Formula, Space group, System, Functional, Remark, Formation energy per atom [eV/atom], experimental value
Pb3Zn3S5Se, P3m1, -, GGA-PBEsol, -, -0.50, -
Cd2PbSnS4, Cmmm, -, GGA-PBEsol, -, -0.49, -
Hf2SnO6, Immm, -, GGA-PBE, -, -2.76, -
MoReSe4, -, nanosheet, MACE-MPA-0 (machine-learned potential), -, -0.49, -
YGa3Te4, I422, -, r²SCAN, -, -0.50, -
GeSi11, P3m1, -, r²SCAN, -, 0.00, -
NbSiC2, R3m, -, AM05, -, 0.15, -
NbMoS2Se2, P3m1, -, r²SCAN+rVV10, doubtful: it includes the strain energy of another functional's geometry, -0.99, -
TaW2ReS8, P2/m, -, r²SCAN+D3(BJ), -, -0.73, -
BaCdOTe, Cmcm, -, rev-vdW-DF2, -, -1.50, -
Rb4CdAsP, R3m, -, PET-OMat-S+D3(BJ) (machine-learned potential), -, -0.33, -
Pb3Zn2S3Se2, Cm, -, GGA-PBEsol, -, -0.51, -
Ni4Cd2Si7, C2/m, -, GGA-PBE, -, -0.24, -
HgSbS2, R-3m, -, PET-OMat-S (machine-learned potential), -, -0.08, -
Hf4SnO10, C2/m, -, r²SCAN, doubtful: it includes the strain energy of another functional's geometry, -3.40, -
KLaHf2O6, C2/m, -, MACE-MPA-0 (machine-learned potential), -, -3.36, -
HfV2C3, C2/m, -, GGA-PBE, -, -0.54, -
CuMg4As3, P-6m2, -, GGA-PBE, -, -0.21, -
ordered CdS0.6Se0.4, R3m, -, GGA-PBEsol, -, -0.59, -
ordered Si0.125Ge0.875, P-43m, -, GGA-PBEsol, -, 0.01, -
La2TiNiO6, Fm-3m, -, GGA-PBEsol, -, -2.90, -
ordered In0.5Al0.5, Cmmm, -, GGA-PBEsol, -, 0.20, -
Ti4Co7Ge6, Im-3m, -, GGA-PBE, doubtful: it includes the strain energy of another functional's geometry, -0.45, -
Ca3MgF8, Cmmm, -, GGA-PBE, -, -3.74, -
Pb4SnTe5, I4/mmm, -, PET-MAD-S 1.6 (machine-learned potential), -, -0.48, -
IrCo6, Cmcm, -, GGA-PBE, doubtful: it includes the strain energy of another functional's geometry, 0.28, -
AuInSn, P3m1, -, GGA-PBE, -, -0.12, -
ordered PdGe0.25Si0.75, Pm, -, SCAN, doubtful: it includes the strain energy of another functional's geometry, -0.57, -
Cr4HfVC4, C2/m, -, DFT-LDA, doubtful: it includes the strain energy of another functional's geometry, -0.19, -
marcasite-type ruthenium ditelluride, -, -, SCAN, doubtful: it includes the strain energy of another functional's geometry, -0.41, "RuTe2 (Pa-3): formation enthalpy = -121.1 kJ/mol (powder, 298.15 K, Knudsen effusion mass spectrometry at 860-1030 K)"
BaNiGeO4, P2_12_12_1, -, PBE+U, -, -2.22, -
TiCrSe2, P-3m1, -, GGA-PBE, -, -0.69, -